First-principles data

rSCAN gives CaSe₂SnSr₂Te₂ in P2/m, monoclinic a calculated band gap Eg of 1.98 eV.
GGA-PBEsol predicts that FeIn₂Zr₆ in P6̄2m, hexagonal (remark: without LO-TO splitting) has a maximum zone-center phonon frequency (no LO-TO splitting) of 205 cm⁻¹.
When BaHfN2 (P4/nmm) is measured, the band gap is 2.17 eV (polycrystal, optical absorption edge). HSE predicts that BaHfN₂ in P4/nmm, tetragonal has a calculated band gap Eg of 2.34 eV.
GGA-PBEsol predicts that O₂SeY₂ in P3̄m1, trigonal ((0001) plane strained biaxially by +1.2%) has an E_strain of 3.212 meV/atom and an average in-plane stress (σxx + σyy)/2 (tensile > 0) of 2.604 GPa.
rev-vdW-DF2 predicts that BaIrGe3 in Fmm2 has a DOS within ~0.4 eV of EF of 0.408 states/eV per atom.
SevenNet-0 (machine-learned potential) gives P₄SbY₅ in Immm, orthorhombic (sheared by +6.75% between the [010] and [001] axes) (remark: without LO-TO splitting) a maximum zone-center phonon frequency (no LO-TO splitting) of 294 cm⁻¹.
rVV10 predicts that VInSbF6 in P3 (-1% biaxial strain in the (0001) plane) has a V/N of 16.6 Å³ per atom.
r²SCAN+rVV10 gives MoTa₄W in P4/mmm, tetragonal a DOS within ~0.2 eV of EF of 0.919 states/eV per atom.
HSE predicts that Ca4SeS2Te in Pmmm has a ΔHf of -2.11 eV per atom.
LDA predicts that GeIn₂O₆Si in P31m, trigonal has a ΔHf of -1.99 eV per atom.
LDA predicts that AgRbS₄Y₂ in P6̄m2, hexagonal has a wavenumber of the lowest-lying optical phonon at the Brillouin zone centre (negative if imaginary) of -31.07 cm⁻¹.
GGA-PBEsol predicts that KNaMg2As2 in P4mm (remark: doubtful) has a hole eff. mass (directional harmonic avg.) of 0.297 m_0.
In the lab, unstrained AsCu3S4 (Pmn21) shows a volume of 18.46 Å³/atom (diffraction). HISS gives AsCu₃S₄ in P4̄3m, cubic (uniaxial strain ∥ [110]: -1%) a V/N of 18.2 Å³ per atom.
MACE-MPA-0 (machine-learned potential) gives CoPtSi in P4/nmm, tetragonal an incompressibility of 214 GPa.
LDA gives F₆LiRu in P312, trigonal (biaxially strained by +2.4% in the (0001) plane, cell otherwise fixed) a largest local spin magnetic moment μ_spin of 1.486 Bohr magnetons.
LDA gives AsB₄P₂Sb in P4̄m2, tetragonal a ΔHf of -0.06 eV per atom.
SevenNet-0+D3(BJ) (machine-learned potential) gives HfSe₈Ti₃ in P1, triclinic (remark: doubtful: it relaxed to a cell whose proportions differ from the given one's by over 8%) a polycrystalline transverse sound velocity of 1.851 km/s and a ΘD (elastic) of 226.7 K.
MS-B86bl gives β-MoGe2 in I4/mmm (+1.5% shear strain between [001] and [100]) a DOS within ~0.2 eV of EF of 0.183 states/eV per atom, a mean carrier speed at the Fermi energy of 4.080 10⁵ m/s, an E_strain of 2.132 meV/atom and a σ_shear of 2.779 GPa.
HISS gives BaSSe₂ in P4̄2₁m, tetragonal (uniaxial strain ∥ [100]: -1%) (remark: without LO-TO splitting) a maximum zone-center phonon frequency (no LO-TO splitting) of 417 cm⁻¹.
r²SCAN gives IrSiTa in F4̄3m, cubic (remark: without LO-TO splitting) a maximum zone-center phonon frequency (no LO-TO splitting) of 286 cm⁻¹.
r²SCAN gives Ba₂GeSe₄ in Ama2, orthorhombic a static dielectric constant κ of 11.2.
PET-OMAD-S (machine-learned potential) predicts that Ge9C in R3m (+0.8% uniaxial strain along [0001]) has a V/N of 20.6 Å³ per atom.
r²SCAN gives BGa₃P₄ in P4̄m2, tetragonal a hole eff. mass (directional harmonic avg.) of 0.241 m_0.
HISS predicts that Ga2AlIn2Sb5 in R3m has a calculated band gap Eg of 0.85 eV.